Simulation summary

Within r2SCAN meta-GGA, Ta2LuYO8 (space group P2) ((010) plane strained biaxially by +2.4%) (remark: doubtful: two programs disagree under PBEsol) is found to have a hole mass (harmonic mean over directions) of 1.646 m_e and an energy relative to the unstrained cell of 14.33 meV/atom. Within GGA-PBE, Zn4SSe2Te (space group Pmm2) (-2% uniaxial strain along [100]) (remark: doubtful) is found to have a hole mass (harmonic mean over directions) of 0.255 m_e. A free-standing 2D crystal of Bi2SeTe2 (in-plane uniaxial ε = +1%, ⊥ shortest lattice translation) was studied in GGA-PBE, where its hole mass (harmonic mean over directions) equals 0.516 m_e, its energy relative to the unstrained cell equals 0.495 meV/atom and its uniaxial stress, positive in tension equals 0.497 N/m. Within r2SCAN meta-GGA, TlI (space group F-43m) is found to have a hole mass (harmonic mean over directions) of 1.196 m_e. NaSbTe2 (space group R-3m) (+2.4% [0001] uniaxial strain) was studied in GLLB-SC (remark: doubtful), where its hole mass (harmonic mean over directions) equals 0.675 m_e. Within GGA-PBE, LaOH (space group Fddd) (at 6 GPa) is found to have a hole mass (harmonic mean over directions) of 1.152 m_e. Within SCAN, ScLaMgO4 (space group I4mm) (remark: doubtful) is found to have a hole mass (harmonic mean over directions) of 2.529 m_e. CrF2 (space group P21/c) was studied in r2SCAN meta-GGA (remark: doubtful), where its hole mass (harmonic mean over directions) equals 6.035 m_e. Within GGA-PBEsol, Sc2InGa3N6 (space group Pm) (-1.5% biaxial strain in the (010) plane) (remark: doubtful) is found to have a hole mass (harmonic mean over directions) of 0.536 m_e. Within r2SCAN meta-GGA, NbYO4 (space group P21) (+1.5% [001] uniaxial strain) is found to have a hole mass (harmonic mean over directions) of 1.788 m_e. Within r2SCAN meta-GGA, AlInP2 (space group R3m) (-1.2% [11-20] uniaxial strain) is found to have a hole mass (harmonic mean over directions) of 0.298 m_e, an energy relative to the unstrained cell of 1.167 meV/atom and a uniaxial stress, positive in tension of -1.356 GPa. Within DFT-LDA, In3GaSe3S (space group P3m1) (-1.5% biaxial strain in the (0001) plane) is found to have a hole mass (harmonic mean over directions) of 0.170 m_e, an energy relative to the unstrained cell of 3.453 meV/atom and a mean in-plane stress, positive in tension of -1.440 GPa. Within r²SCAN+D3(BJ), ZnPbNCl (space group P3m1) is found to have a hole mass (harmonic mean over directions) of 1.158 m_e. AlGaIn3P5 (space group Imm2) (under +5.4% shear between [100] and [010]) was studied in LAK, where its hole mass (harmonic mean over directions) equals 0.274 m_e. orthorhombic PbCsBr3 (-1% [100] uniaxial strain) was studied in r²SCAN+rVV10, where its hole mass (harmonic mean over directions) equals 1.532 m_e. Experimentally, unstrained PbCsBr3 (Pnma) has a hole mass of 0.26 m_e (angle-resolved photoelectron spectroscopy). TaSbO5 (space group I4mm) was studied in rSCAN (remark: doubtful), where its hole mass (harmonic mean over directions) equals 1.479 m_e. Within AM05, BeNaAs (space group F-43m) is found to have a hole mass (harmonic mean over directions) of 0.217 m_e and an energy relative to the P63/mmc structure of 305.4 meV/atom. SrSnS3 (space group Pnma) (+4.5% uniaxial strain along [100], other dimensions held) was studied in GGA-PBEsol, where its hole mass (harmonic mean over directions) equals 0.813 m_e, its energy relative to the unstrained cell equals 8.447 meV/atom and its uniaxial stress, positive in tension equals 2.655 GPa. proustite Ag3AsS3 ((0001) plane strained biaxially by -3.6%) was studied in GGA-PBE, where its hole mass (harmonic mean over directions) equals 0.652 m_e, its energy relative to the unstrained cell equals 5.611 meV/atom and its mean in-plane stress, positive in tension equals -1.092 GPa. TaBaSbO6 (space group F-43m) (constrained to the SrTaSbO6 lattice) was studied in GGA-PBE (remark: doubtful), where its hole mass (harmonic mean over directions) equals 1.443 m_e. K2GeO3 (space group C2/c) was studied in mBJ (remark: doubtful), where its hole mass (harmonic mean over directions) equals 6.155 m_e. Cu2GaScO4 (space group P-3m1) was studied in GGA-PBEsol (remark: doubtful), where its hole mass (harmonic mean over directions) equals 1.037 m_e. Ta2O5 (space group Pmmn) was studied in GGA-PBEsol, where its hole mass (harmonic mean over directions) equals 2.181 m_e. Within GGA-PBE, HgPbSSe (space group R3m) is found to have a hole mass (harmonic mean over directions) of 0.562 m_e, an elastic constant C11 of 45.10 GPa, an elastic constant C12 of 32.16 GPa, an elastic constant C13 of 21.09 GPa and an elastic constant C33 of 34.50 GPa. SnSiO4 (space group I41md) was studied in GGA-PBEsol, where its hole mass (harmonic mean over directions) equals 1.372 m_e, its shear modulus (Hill average) equals 95.51 GPa, its Young's modulus (Hill average) equals 249.7 GPa, its elastic constant C11 equals 412.1 GPa and its elastic constant C12 equals 11.70 GPa. ZrSiC2 (space group P3m1) was studied in WC, where its hole mass (harmonic mean over directions) equals 0.472 m_e. Within WC, ilmenite-type SnMgO3 is found to have a hole mass (harmonic mean over directions) of 1.924 m_e. Within GGA-PBEsol, AlGa4Sb5 (space group I-4) (remark: doubtful: the gap is so narrow that the bands may be inverted) is found to have a hole mass (harmonic mean over directions) of 0.049 m_e. Within GGA-PBE, Zn7HgSe4S4 (space group Pm) ((001) plane strained biaxially by +1%) is found to have a hole mass (harmonic mean over directions) of 0.301 m_e, an energy relative to the unstrained cell of 1.465 meV/atom and a mean in-plane stress, positive in tension of 1.160 GPa. Within rev-vdW-DF2, InBN2 (space group Pmmn) is found to have a hole mass (harmonic mean over directions) of 0.301 m_e. Within WC+SOC, InSc2YN4 (space group P2/m) is found to have a hole mass (harmonic mean over directions) of 0.397 m_e. Within DFT-LDA, AgNO2 (space group Imm2) (-1.2% [100] uniaxial strain) is found to have a hole mass (harmonic mean over directions) of 1.262 m_e, an energy relative to the unstrained cell of 0.143 meV/atom and a uniaxial stress, positive in tension of -0.340 GPa.